| Formula | Space group | System | experimental value | Theory | Remark | Result |
|---|---|---|---|---|---|---|
| cubic RuAuBe2(111) surface | Fm-3m, No. 225 | - | - | r2SCAN+rVV10 | - | surface energy 3.0 J m-2 |
| half-Heusler ZrPtSn | - | - | - | r2SCAN+rVV10 | - | volume 21 Å³/atom |
| LaCo2Ge2 | I4/mmm | - | - | r2SCAN | - | calculated density 7.70 g/cm³; decomposition energy ΔEd (compound minus competing phases) -12 meV atom⁻¹; cohesive energy 4.77 eV atom⁻¹; N(EF) 0.64 per eV per atom |
| fcc Ni | - | - | shear modulus 80 GPa, Young's modulus 200 GPa (fcc, 298 K) | PBEsol | - | shear modulus of elasticity 110 GPa; Young's modulus 284 GPa |
| orthorhombic Li2MgGeO4 | Pmn21, No. 31 | - | - | r2SCAN's bands fitted to HSE06's (with spin-orbit coupling) | - | input bandgap (HSE06+SOC) 5.84 eV |
| cubic Hf3Al3C(111) surface | Fd-3m, No. 227 | - | - | r2SCAN | - | surface energy 1.8 J m-2 |
| Zr2FeGe2 | C2/m | - | - | r2SCAN | - | formation energy from the elements -0.7 eV atom⁻¹ |
| orthorhombic Th3C2O | Immm, No. 71 | gap: HSE06 | - | Meep, on r2SCAN+rVV10 | - | mask ΔBF between two pitches 7.2 nm; photomask dense-line image contrast 99.7 % |
| YRe2SiC | Pnma | - | - | r2SCAN | - | shear modulus of elasticity 95 GPa; Young's modulus 249 GPa |
| rutile SnO2 | P42/mnm, No. 136 | - | band gap 3.6 eV (300 K, optical) | DD-r2SCANH with spin-orbit coupling | - | calculated VBM–CBM gap 4.1 eV |
| chalcopyrite AgGaSe2 | I-42d, No. 122 | - | volume 24.42 Å³/atom (diffraction) | r2SCANh | - | volume 25 Å³/atom |
| orthorhombic Sc3ReB7 | Cmcm, No. 63 | - | - | r2SCAN | the magnetic order is undecided | magnetic moment per atom 0.0 Bohr magnetons per atom |
| SrCu2O3 | Cmmm | - | - | r2SCAN+U | - | calculated offset of the absorption edge above Eg 0.44 eV; birefringence Δn at 589 nm 4.021; n at 589 nm 4.11 |
| orthorhombic ZnAlSbTe | Pmn21, No. 31 | temperature: 600, bands: hse06, carriers: holes, doping: 19 | - | strained cells' stresses (r2SCAN+rVV10) | - | longitudinal modulus M passed to AMSET 91 GPa |
| orthorhombic HfSe5 | Cmcm, No. 63 | - | - | r2SCAN | only rough, in a semimetal | second-highest principal plasma energy divided by the highest 0.79 |
| orthorhombic Sr3Cu4 | Cmcm, No. 63 | - | - | r2SCAN | - | formation energy from the elements 0.0 eV atom⁻¹ |